DFT results

orthorhombic MgB4 (space group Pnma, orthorhombic) / DFT (LDA) / atomic volume 9 A^3/atom [experiment: volume 9.04 Å³/atom (diffraction)]
trigonal Hf6CN2 (space group P-31m, trigonal) / DFT-r2SCAN / atomic volume 16 A^3/atom
orthorhombic K2MnSe2 (space group Ibam, orthorhombic) / r²SCAN+rVV10 / atomic volume 29 A^3/atom [experiment: volume 30.44 Å³/atom (diffraction)]
Rb2S (space group Pnma) / DFT-r2SCAN / atomic volume 35 A^3/atom [experiment: Rb2S (Fm-3m): volume 37.31 Å³/atom (diffraction)]
monoclinic SrSiN2 (space group P21/c, monoclinic) / DFT-r2SCAN / atomic volume 14 A^3/atom [experiment: volume 13.71 Å³/atom (150 K, diffraction)]
cubic YCu3Ru4O12 (space group Im-3, cubic) / DFT-r2SCAN / atomic volume 10 A^3/atom
monoclinic Sr2Ga2GeO7 (space group P21, monoclinic) / DFT-r2SCAN / atomic volume 15 A^3/atom
Ca2Nb2O7 (space group P-1) / DFT-r2SCAN / atomic volume 15 A^3/atom [experiment: Ca2Nb2O7 (Pna21): volume 12.72 Å³/atom (diffraction)]
Li3Cu2Zn4 (space group P-3m1) / DFT-r2SCAN / atomic volume 13 A^3/atom
monoclinic Ba2MgCoV2F14 (space group C2/c, monoclinic) / r²SCAN+U / atomic volume 13 A^3/atom
tetragonal ZnSn2 (space group I4/mcm, tetragonal) / r²SCAN+rVV10 / atomic volume 23 A^3/atom
tetragonal Pr2Pt2In (space group P4/mbm, tetragonal) / DFT-PBEsol / atomic volume 23 A^3/atom